Computed values

With r2SCAN+D3(BJ), we obtain for a neutral Te-on-Se antisite (site 1 of 2) in Zn4Se3Te (Amm2) (32-atom cell) a computed largest energy gap near the Fermi level of 1.372 eV and a computed occupied-unoccupied gap of 1.372 eV.
With DFT-HSE06, we obtain for neutral interstitial Sn in Pb₅SnS₆ (C2/m) (supercell size: 36 atoms) a computed largest energy gap near the Fermi level of 0.446 eV and a computed occupied-unoccupied gap of 0.446 eV.
With DD-r2SCANH, we obtain for Sc replacing Mg in cubic MgO₂ (substituted fraction x = 1/16) a computed largest energy gap near the Fermi level of 5.910 eV, a computed occupied-unoccupied gap of 0.000 eV, a net spin magnetisation per cell of 1 μB and a highest spin moment of any atom of 0.160 μB. When MgO2 (Pa-3) is measured, the optical gap is 4.41 eV (nanostructure, UV-Vis absorption).
Calculations on neutral antisite S on the Zn sublattice (site 2 of 6) in ordered ZnS₀.₅Te₀.₅ (Cm) (supercell size: 36 atoms) with DFT-HSE06 yield a computed largest energy gap near the Fermi level of 1.170 eV and a computed occupied-unoccupied gap of 1.170 eV. Experimentally, undoped ZnS0.5Te0.5 (alloy) has a band gap of 2.36 eV.
Calculations on Se substituting for S (3-fold site) in AgAuS2 (P21/c) (12.5% Se) with rev-vdW-DF2 yield a computed largest energy gap near the Fermi level of 0.403 eV and a computed occupied-unoccupied gap of 0.403 eV.
With DD-r2SCANH, we obtain for Ge replacing Ga in SrGa₂B₂O₇ (R32) (doped with 25% germanium) (remark: doubtful: the moment doesn't fit the electron count, so bands are partly filled on this k-mesh) a computed largest energy gap near the Fermi level of 4.102 eV, a computed occupied-unoccupied gap of 0.000 eV, a net spin magnetisation per cell of 0.778 μB and a highest spin moment of any atom of 0.235 μB.
Calculations on Cl substituting for Se (site 2 of 3) in MgCd7Se6Te2 (C2) (1 in 18) with DFT-r2SCAN yield a computed largest energy gap near the Fermi level of 1.063 eV and a computed occupied-unoccupied gap of 0.000 eV.
Calculations on K replacing Sr in BaSrBiAt (R3m) (substituted fraction x = 1/7) with optPBE-vdW yield a computed largest energy gap near the Fermi level of 0.880 eV and a computed occupied-unoccupied gap of 0.000 eV.